Simulation summary

- In3GaSe4 (Cm): PBE+D3(BJ) E$_{f}$ -0.48 eV/atom
- InAl$_{2}$N$_{3}$ (#8), neutral V$_{\mathrm{In}}$ defect (site 2 of 2), 36-atom supercell, referenced to the pure elements: PBEsol (remark: doubtful: it includes the strain energy of another functional's geometry) E$_{form}$ 6.24 eV
- GaAl$_{2}$N$_{3}$ (#8): PBE0 calculated largest energy gap near the Fermi level 5.220 eV, calculated energy gap between occupied and unoccupied states 5.220 eV [experiment: GaAl2N3 (alloy, P63mc): band gap = 4.87 eV (film, optical transmittance and reflectance)]
- WSSe (#160), isolated sheet, 2L: PBE (remark: doubtful) E$_{vac}$ − E$_{VBM}$ 5.64 eV
- 4H-ZnS (P63mc), (11-20) surface, 3.8 Å film: PBE E$_{vac}$ − E$_{VBM}$ 6.21 eV [experiment: ZnS (phase not stated): ionisation energy = 7.5 eV (photothreshold)]
- Zr$_{2}$SnGeSi$_{2}$N$_{8}$ (#6): MS2 (remark: doubtful) hole conductivity effective mass (directional harmonic mean) 1.598 m₀
- BaSrHf2O6 (I-42m, No. 121): PBEsol cell length a 5.795 angstrom, c-axis length 8.318 angstrom, ρ 8.061 g cm⁻³, ⟨d$_{NN}$⟩ 2.201 angstrom, minimum nearest-neighbour distance 2.079 angstrom
- Ga$_{3}$PAsSb (#156), (11$\bar{2}$0) facet, film thickness 8.1 Å: PBE electron affinity (EA) 3.99 eV